{"formula": "tetragonal Ni2HfP2", "sg": "I4/mmm", "xc": "DFT-HSE06", "density of electronic states g(E) within roughly 0.2 eV on either side of the Fermi level [states/eV per atom]": 0.170, "polycrystalline shear modulus in the Voigt-Reuss-Hill approximation [GPa]": 73.75, "Hill-averaged Young's modulus [GPa]": 197.5, "elastic tensor component C11 [GPa]": 316.6, "elastic tensor component C12 [GPa]": 98.75, "elastic tensor component C13 [GPa]": 177.2}
{"formula": "tetragonal Al5P2As3", "sg": "I-4m2", "case": "ε_biax = +1% in the (110) plane", "xc": "PET-MAD-S 1.6 (machine-learned potential)", "strain energy per atom [meV/atom]": 1.552, "mean biaxial stress (tension positive) [GPa]": 1.107}
{"formula": "trigonal Sn6STe5", "sg": "P-3m1", "case": "ε_biax = -4.5% in the (10-10) plane", "xc": "DFT-PBEsol", "remark": "doubtful: differences from other cells or methods may come from unequal k-meshes, smearings or other settings; without LO-TO splitting", "highest-frequency Γ mode without LO–TO splitting [1/cm]": 197}
{"formula": "trigonal Ag2LaSrAs2", "sg": "P-3m1", "xc": "DFT-PBEsol", "density of electronic states g(E) within roughly 0.2 eV on either side of the Fermi level [states/eV per atom]": 0.389, "polycrystalline shear modulus in the Voigt-Reuss-Hill approximation [GPa]": 35.42, "Hill-averaged Young's modulus [GPa]": 90.25, "elastic tensor component C11 [GPa]": 140.3, "elastic tensor component C12 [GPa]": 54.77, "elastic tensor component C13 [GPa]": 42.74}
{"formula": "TiGe", "sg": "P213", "case": "on the lattice of CrGe", "xc": "MACE-MPA-0 (machine-learned potential)", "remark": "without LO-TO splitting", "highest-frequency Γ mode without LO–TO splitting [1/cm]": 389}
{"formula": "orthorhombic HgCu2Te2", "sg": "Pmmn", "xc": "DFT-r2SCAN", "remark": "without LO-TO splitting", "highest-frequency Γ mode without LO–TO splitting [1/cm]": 156}
{"formula": "TiTaWRu3", "sg": "P3m1", "xc": "optB86b-vdW", "volume [Å^3/atom]": 15.0}
{"formula": "CsPbBr3", "sg": "I4/mcm", "case": "+1.6% biaxial strain in the (110) plane", "xc": "DFT-r2SCAN", "strain perpendicular to the (110) plane [%]": -0.901}
{"formula": "ZnGeN2", "sg": "I-42d", "experiment": "ZnGeN2 (Pna21): volume 11.40 Å³/atom (diffraction)", "xc": "DFT-r2SCAN", "volume [Å^3/atom]": 11.3}
{"formula": "hexagonal CoGeN2", "sg": "P63/mmc", "xc": "N12", "remark": "without LO-TO splitting", "highest-frequency Γ mode without LO–TO splitting [1/cm]": 716}
{"formula": "CsKAgSb", "sg": "P21/m", "case": "-2.4% biaxial strain in the (001) plane", "xc": "DFT-HSE06", "longest Cs bond length in the first coordination shell [Å]": 4.176, "strain perpendicular to the (001) plane [%]": 3.153}
{"formula": "GeAsSe", "sg": "Pnna", "case": "+3% biaxial strain in the (001) plane, other dimensions held", "xc": "PET-MAD-S 1.6+D3(BJ) (machine-learned potential)", "remark": "without LO-TO splitting", "highest-frequency Γ mode without LO–TO splitting [1/cm]": 301}